Calculated properties

When MoTi [Imma] is calculated with r²SCAN, the formation energy is -0.1 eV/atom.

When InPtBa [C2/m] is calculated with r²SCAN, the states at the Fermi level per eV per atom of its element (Ba 5d) is 0.49, the states at the Fermi level per eV per atom of its element (Pt 5d) is 0.28, the states at the Fermi level per eV per atom of its element (In 5s) is 0.048 and the states at the Fermi level per eV per atom of its element (In 5p) is 0.90.

When GaCo6Y12 [Im-3] is calculated with r²SCAN, the log moment slope with log volume is 2.95 and the hydrostatic bulk modulus is 52.0 GPa.

We ran r2SCAN+U on Cr4(P4O13)(PO4)(P2O7) [P-1] and found that its states at the Fermi level is 0.17 per eV per atom.

We ran r²SCAN on U3Si2C2 [I4/mmm] and found that its interband ε2 (0.5 eV) is 38, its interband ε2 (0.75 eV) is 35, its interband ε2 (1 eV) is 33, its interband ε2 (1.25 eV) is 30, its interband ε2 (1.5 eV) is 28 and its interband ε2 (2 eV) is 23.

We ran r²SCAN on AlGa4Ca5 [P4/mmm] and found that its nearest neighbours (Ca–Ga) is 3.14 Å and its nearest neighbours (Ca–Al) is 3.21 Å.

We ran r2SCAN+U on MnKRbO4 [Pnma] and found that its magnetisation is 0.097 T.

When Zn2Pd2Hf [C2/c] is calculated with r²SCAN, the states at Fermi level with spin-orbit coupling is 0.34 per eV per atom.

We ran r2SCAN+U on Cr2SrF6 [C2/m] and found that its elastic constant (C44) is 34.2 GPa, its elastic constant (C55) is 29.7 GPa, its elastic constant (C66) is 7.3 GPa, its elastic constant (C15) is 8.0 GPa, its elastic constant (C25) is -10.4 GPa and its elastic constant (C35) is 6.1 GPa.

We ran r²SCAN on NbMgSc2 [P4/mmm] and found that its plasma frequency is 3.93 eV, its rms Fermi velocity is 3.48 ×10⁵ m/s, its resistivity times mean free path is 11.9 ×10⁻¹⁶ Ω m², its lowest plasma frequency is 3.29 eV, its highest plasma frequency is 4.21 eV and its resistivity times mean free path along best axis is 10.7 ×10⁻¹⁶ Ω m².

When Ga5Ge [Cmmm] is calculated with r²SCAN, the interband ε2 (0.5 eV) is 168, the interband ε2 (0.75 eV) is 80, the interband ε2 (1 eV) is 62, the interband ε2 (1.25 eV) is 63, the interband ε2 (1.5 eV) is 46 and the interband ε2 (2 eV) is 26.

We ran r²SCAN on ZnAu2Y [R-3m] and found that its absorption of a small sphere in water (400 to 700 nm) is 31 μm²/μm³ and its absorption of a small sphere in water (700 to 1350 nm) is 3.9 μm²/μm³.

We ran r²SCAN on BiAuZr6 [Pm-3] and found that its absorption of a small sphere in water (400 to 700 nm) is 18 μm²/μm³ and its absorption of a small sphere in water (700 to 1350 nm) is 2.9 μm²/μm³.

We ran r²SCAN on Ga5InSc6 [Immm] and found that its absorption of a small sphere in water (400 to 700 nm) is 13 μm²/μm³ and its absorption of a small sphere in water (700 to 1350 nm) is 3.5 μm²/μm³.

When IrRuBaSi2 [I-4m2] is calculated with r²SCAN, the colour CIELAB (L*) is 69, the colour CIELAB (a*) is 1, the colour CIELAB (b*) is 3 and the colour CIELAB (C*) is 3.

We ran r2SCAN+rVV10 on SnPtF6 [C2/m] and found that its computed band gap is 2.0 eV.

We ran r²SCAN on Ca3ZnGa2 [P4/mmm] and found that its mean interband ε2 from 800 to 2500 nm is 22.

We ran r2SCAN+rVV10 on C10H16B2Cl6P2 [Cmc21] and found that its energy above hull is 35 meV/atom, its cohesive energy is 4.34 eV/atom and its density is 1.55 g/cm³.

When Pd14CrTi [P4/mmm] is calculated with r²SCAN, the largest spin moment within a sphere is 3.26 μB.

When CoNi2Pd [P4/mmm] is calculated with r²SCAN (remark: metallic, and in good metals electrons carry most of the heat), the bulk over shear modulus is 2.41, the longitudinal sound speed is 5.70 km/s, the transverse sound speed is 2.95 km/s, the mean sound speed is 3.30 km/s, the Debye temperature is 432 K and the minimum lattice thermal conductivity is 1.2 W/(m K).

When C10H14MgN4O8 [P-1] is calculated with r2SCAN+rVV10, the bulk over shear modulus is 2.12, the longitudinal sound speed is 4.43 km/s, the transverse sound speed is 2.38 km/s, the mean sound speed is 2.66 km/s, the Debye temperature is 381 K and the minimum lattice thermal conductivity is 1.2 W/(m K).

When Sn4Au4Sc3 [Immm] is calculated with r²SCAN, the reflectance (450 nm) is 54 %, the reflectance (550 nm) is 56 %, the reflectance (633 nm) is 55 % and the reflectance (650 nm) is 55 %.

We ran r2SCAN+rVV10 on Cs6BrCl5 [C2/m] and found that its formation energy is -2.3 eV/atom.

When RuNa2Cl6 [P21/c] is calculated with r2SCAN shifted to the HSE06 gap, the refractive index at long wavelengths is 2.00, the electronic permittivity is 4.01, the refractive index at 589 nm is 1.87, the birefringence at long wavelengths is 0.028, the birefringence at 589 nm is 0.403 and the onset of direct absorption at 1 per μm is 1.92 eV.

When RhMnSi [P-62m] is calculated with r²SCAN, the mean Bader charge (Mn) is 0.85 e, the mean Bader charge (Rh) is -1.01 e and the mean Bader charge (Si) is 0.16 e.

We ran r2SCAN+rVV10 on BiTlP2Se6 [P21/c] and found that its computed least direct gap with spin-orbit coupling is 1.16 eV. When it is measured, the band gap is 1.27 eV (powder, 295 K, diffuse reflectance).

When TiBa3As3 [Cmce] is calculated with r2SCAN+rVV10, the electrons per atom (filled shells, Ba 5p) is 6.0, the band centre from the Fermi level (filled shells, Ba 5p) is -14.44 eV, the electrons per atom (filled shells, Ti 3d) is 2.9, the band centre from the Fermi level (filled shells, Ti 3d) is -2.51 eV, the electrons per atom (filled shells, As 4s) is 1.7 and the band centre from the Fermi level (filled shells, As 4s) is -10.68 eV.

When FeSi4As4 [P1] is calculated with r²SCAN, the energy above hull is 82 meV/atom, the cohesive energy is 3.96 eV/atom and the density is 4.81 g/cm³.

We ran r2SCAN+rVV10 on ScU3Sb5 [P63/mcm] and found that its nearest neighbours (Sc–Sb) is 2.93 Å, its nearest neighbours (Sb–Sb) is 3.12 Å and its nearest neighbours (U–Sb) is 3.18 Å.

When BiCu2Rb4As [Amm2] is calculated with r2SCAN+rVV10, the computed least direct gap is 1.11 eV and the computed band gap with spin-orbit coupling is 0.96 eV.

When Sn5Rh3Y2 [Cmc21] is calculated with r²SCAN, the mean Bader basin volume (Y) is 15.9 Å³, the mean Bader basin volume (Rh) is 22.2 Å³ and the mean Bader basin volume (Sn) is 22.4 Å³.

When Sr5Se7 [P-1] is calculated with r2SCAN + SOC, the valence spin splitting is 0.00 meV, the valence spin splitting coefficient α is 0.00 eV Å, the conduction spin splitting is 0.00 meV and the conduction spin splitting coefficient α is 0.00 eV Å.